Simulation summary

[SG4] Ti2CoCuAl4 in R-3m, neutral Cu antisite on the Ti site (Cu(Ti)), 32-atom supercell: DOS within ~0.4 eV of EF = 0.712 states/eV per atom
[B1WC] scheelite-type LuVO4 in I41/a, O-site C (C(O)), substituted fraction x = 1/16: calculated maximum bandgap in the neighbourhood of the Fermi energy = 1.887 eV, calculated gap between the highest occupied and lowest unoccupied levels = 1.887 eV, M_tot per cell = 2 μ_B [observed: LuVO4 (I41/amd): optical gap = 3.76 eV (at an unstated temperature, by optical absorption, on a single crystal)]
[HSE06 hybrid DFT] HfCo2Al5 in I4/mmm (remark: doubtful: it includes the strain energy of another functional's geometry): E_form = -0.44 eV atom⁻¹
[r2SCAN meta-GGA] Ba6Al2Sb4SO17 in C2/m: DOS within ~0.4 eV of EF = 0.065 states/eV per atom
[WC] La4PdZn in P4/mcc, (101) slab, 9.3 Å thick: DOS within ~0.2 eV of EF = 1.316 states/eV per atom
[mBEEF] SnSiGe2 in P1, neutral Sn antisite on the Si site (Sn(Si)) (site 4 of 4), 32-atom supercell, elemental reference states (remark: doubtful: it includes the strain energy of another functional's geometry): formation energy = 0.12 eV
[r2SCAN+SOC] YRuCo2Ga4 in R-3m, Ga-site Zn (Zn(Ga)) (13-fold site), substituted fraction x = 1/16 (remark: doubtful: it includes the strain energy of another functional's geometry): substitution energy = 0.60 eV
[PET-OMAD-S (machine-learned potential)] In3GaAs4 in P3m1, neutral Ga antisite on the In site (Ga(In)) (site 2 of 3), 32-atom supercell, elemental reference states: formation energy = -0.16 eV
[r2SCAN meta-GGA] Zr3Cr2N5 in C2/m: DOS within ~0.4 eV of EF = 0.350 states/eV per atom, spin polarization near the Fermi level = 11.98 %, highest spin magnetic moment among all atomic sites = 2.517 μ_B
[MS-PBEl] BeZnS2, (010) surface slab, ~12 Å thick ({10-10} of the parent hexagonal lattice), outermost S replaced by Se: valence band maximum below the vacuum level = 5.67 eV
[r2SCAN+D3(BJ)-ATM] ScAsS in P4/nmm, (100) slab, 9.1 Å thick: electron work function = 5.04 eV
[HSE06 hybrid DFT] ThCdNAs in R-3m, neutral Cd-on-Th antisite, 32-atom cell, from the pure elements (remark: doubtful: it includes the strain energy of another functional's geometry): formation energy = 7.87 eV
[r2SCAN+D3(BJ)] Hf4ZrS2Se8 in P3m1, neutral Se vacancy (V(Se)) (site 5 of 8), 45-atom supercell, elemental reference states: formation energy = 3.58 eV
[r2SCAN+SOC] TiZnIn2 in P4/mmm, Zn-site Li (Li(Zn)), substituted fraction x = 1/8: DOS within ~0.4 eV of EF = 0.357 states/eV per atom
[HSE06 hybrid DFT] ZrNbW2N4 in P-6m2, (11-20) slab, 4.4 Å thick: calculated electronic band gap = 0.00 eV
[DFT-LDA] CaAu2GaGe in P4/nmm, (100) slab, 8.6 Å thick: calculated electronic band gap = 0.00 eV
[HSE06 hybrid DFT] MgHgO2 in C2/c: unit cell dimension a = 12.45 Å, b = 3.154 Å, c lattice constant = 5.747 Å, calculated density = 8.134 g/cc, average distance from each atom to its closest neighbor = 2.016 Å, ∠(a, c) of the conventional cell = 111.6 °
[DFT (PBEsol)] Ga3VO7 in R3m, Ga-site Cd (Cd(Ga)), substituted fraction x = 1/9: M_tot per cell = 1 μ_B, highest spin magnetic moment among all atomic sites = 0.151 μ_B
[HSE06 hybrid DFT] Fe8N, (101) surface slab, thickness ≈ 8 Å: DOS within ~0.2 eV of EF = 0.323 states/eV per atom, spin polarization near the Fermi level = -44.93 %, highest spin magnetic moment among all atomic sites = 3.180 μ_B
[r2SCAN+D3(BJ)-ATM] HfAt4 in P-1, neutral At vacancy (V(At)) (2-fold site), 30-atom supercell: M_tot per cell = 1 μ_B, highest spin magnetic moment among all atomic sites = 0.310 μ_B
[r2SCAN+SOC] MgMoIr2 in P4/mmm, Ir-site Pd (Pd(Ir)), substituted fraction x = 1/16 (remark: doubtful: it includes the strain energy of another functional's geometry): substitution energy = 0.03 eV
[DFT (PBEsol)] V3N2 in R-3c: bulk elastic modulus = 304 GPa
[PBEsol+DMFT] TiSi2-type RuAl2, Ru-site Mn (Mn(Ru)), Mn doping level: 12.5%: largest persistent d-electron local moment in the paramagnet = 1.231 μ_B, largest instantaneous d-electron local moment = 2.181 μ_B
[HSE06 hybrid DFT] KNaGdTaO5 in P4/nmm (remark: doubtful: it includes the strain energy of another functional's geometry): E_form = -2.81 eV atom⁻¹